DFT results

With PET-OMAD-S (machine-learned potential), we obtain for In2NSb (space group P3m1) (remark: doubtful: it relaxed to a cell whose proportions differ from the given one's by over 8%) an energy of formation of 0.1 eV per atom. With PBE0@PBE, we obtain for ordered Sn0.5Ge0.5N (space group Ima2) ((001) biaxial strain, ε = +1%) a computed smallest direct gap of 2.863 eV. With r²SCAN, we obtain for GaAlN2 (space group P3m1) an energy of formation of -1.1 eV per atom. With optB88-vdW, we obtain for ordered SnSi2.5Ge2.5C (space group R3m) a density of states within about 0.4 eV of the Fermi level of 0.097 states/eV per atom. With GGA-PBEsol, we obtain for MgCdZnS3 (space group P3m1) a lattice constant a of 3.679 Å, a lattice constant c of 9.041 Å, a density of 4.673 g/cm³ and a mean distance to the nearest neighbour of 2.577 Å. Calculations on SnMoS4 (space group P-6m2) with rev-vdW-DF2 yield a volume of 20 Å³ per atom. Calculations on antiperovskite Fe3GaC with PBE+D2 yield a density of states within about 0.2 eV of the Fermi level of 0.832 states/eV per atom, a spin polarisation near the Fermi level of -58.16 % and a largest spin moment on one atom of 1.061 μB. Calculations on α-NaFeO2-type NaInO2 (space group R-3m) (on the lattice of CuInO2) with LDA (VWN) yield a computed smallest direct gap of 1.200 eV. In the lab, unstrained NaInO2 (rhombohedral delafossite, R-3m) shows a band gap of 3.9 eV (powder, diffuse reflectance spectroscopy). With GGA-PBEsol, we obtain for ordered AlP0.5As0.5 (space group R-3m) a density of states at the Fermi level of 0.318 states/eV per atom, a shear modulus (Hill average) of 48.64 GPa, a Young's modulus (Hill average) of 125.3 GPa, an elastic constant C11 of 160.6 GPa, an elastic constant C12 of 63.70 GPa and an elastic constant C13 of 72.07 GPa. With GGA-PBEsol, we obtain for MnWSn (space group P63/mmc) (using the MnFeSn cell parameters) a computed band gap of 0.0 eV. With vdW-DF-cx, we obtain for In3SbTe6 (space group R3m) an energy of formation of -0.2 eV per atom. With GGA-PBEsol, we obtain for VMo3C2 (space group Pc) ((001) biaxial strain, ε = +2%) a lattice constant a of 4.744 Å, a lattice constant b of 6.066 Å, a lattice constant c of 5.051 Å, a density of 8.291 g/cm³, a mean distance to the nearest neighbour of 2.053 Å and a shortest distance from Mo to its first shell of neighbours of 2.070 Å. Calculations on ScAlN2 (space group Pna21) (-1.5% biaxial strain in the (100) plane) with GGA-PBEsol (remark: without LO-TO splitting) yield a top optical phonon of 744 cm⁻¹. With PBE0@PBE, we obtain for beta-tin(II) sulfide (space group Cmcm) (under uniaxial strain of -1.6% in the [001] direction) (remark: doubtful) a computed band gap of 1.0 eV. Experimentally, unstrained SnS (orthorhombic, Pnma) has a band gap of 1.08 eV. Calculations on ordered PbSe0.6Te0.4 (space group C2/m) (-2.4% biaxial strain parallel to (0001), zero out-of-plane strain) with r²SCAN yield a computed smallest direct gap of 0.672 eV. Calculations on rock-salt SnTe (space group Fm-3m) (-2% biaxial strain in the (001) plane) with GGA-PBE yield a computed band gap of 0.0 eV. Measurements on unstrained SnTe (Fm-3m) find a band gap of 0.2 eV.